Simulation summary

HSE06+BSE run on trigonal TiS2O6 (P-3m1) finished: median photon energy hν for optical transitions = 5.212 eV
GGA-PBEsol run on monoclinic Fe2Au6Li (C2/m), using the Fe2Au6Cu cell parameters finished: magnetic moment per atom = 0.72 Bohr magnetons per atom
GGA-PBEsol run on monoclinic Y2ZnSnO6 (C2/m) finished: median photon energy hν for optical transitions = 8.040 eV
GGA-PBEsol run on Sr2PtCd3Ga4 (P-4m2) (remark: without LO-TO splitting) finished: highest-frequency Γ mode without LO–TO splitting = 202 1/cm
PET-MAD-S 1.6 (machine-learned potential) run on orthorhombic Ba2GaSe (Cmcm) (remark: without LO-TO splitting) finished: highest-frequency Γ mode without LO–TO splitting = 145 1/cm
HSE run on orthorhombic PbNa2GeO4 (I222), using the PbAg2GeO4 cell parameters finished: calculated bandgap energy = 3.79 eV
GFN1-xTB (tight binding) run on tetragonal Ag7Cu (I4/mmm) (remark: without LO-TO splitting) finished: highest-frequency Γ mode without LO–TO splitting = 166 1/cm
TM run on rhombohedral Sn3ZnS4 (R-3m) (remark: doubtful: it includes the strain energy of another functional's geometry) finished: E_f = -0.46 eV per atom
GGA-PBEsol run on monoclinic HgBi2O4 (C2/m) (remark: doubtful) finished: electron band mass = 1.01 m_0
GGA-PBEsol run on rhombohedral Zr3WSe6 (R-3) finished: E_f = -1.07 eV per atom
r²SCAN+D3(BJ) run on rhombohedral platinum sesquisulfide (R-3m), at p = 1.5 GPa finished: volume change = -2.988 %
r²SCAN+rVV10 run on orthorhombic Mg5BeNiO8 (Immm) finished: E_f = -2.53 eV per atom
GGA-PBEsol run on cubic VMnFeGa (F-43m) finished: magnetic moment per atom = 0.23 Bohr magnetons per atom [observed: VMnFeGa (alloy, disordered L2_1-type Heusler, Fe/Mn mixed 50:50, Fm-3m): saturation moment per atom 0.23 μB (5 K, isothermal magnetization)]
Hartree-Fock run on Cu2HgGeS4 (Pmn21), at 12 GPa finished: strong-absorption edge at α = 10 × 10⁴ cm⁻¹ = 8.778 eV, reflectance R at λ = 589 nm = 11.88 %, n at 589 nm = 2.052, extinction coefficient at 589 nm = 0.000, n at 193 nm = 2.257, extinction coefficient at 193 nm = 0.000
SevenNet-l3i5+D3(BJ) (machine-learned potential) run on Hf4ZrS9Se (P3m1) finished: volume = 22.0 Å3/atom
GGA-PBEsol run on tetragonal HfCoGe2 (P4/nmm) (remark: without LO-TO splitting) finished: highest-frequency Γ mode without LO–TO splitting = 310 1/cm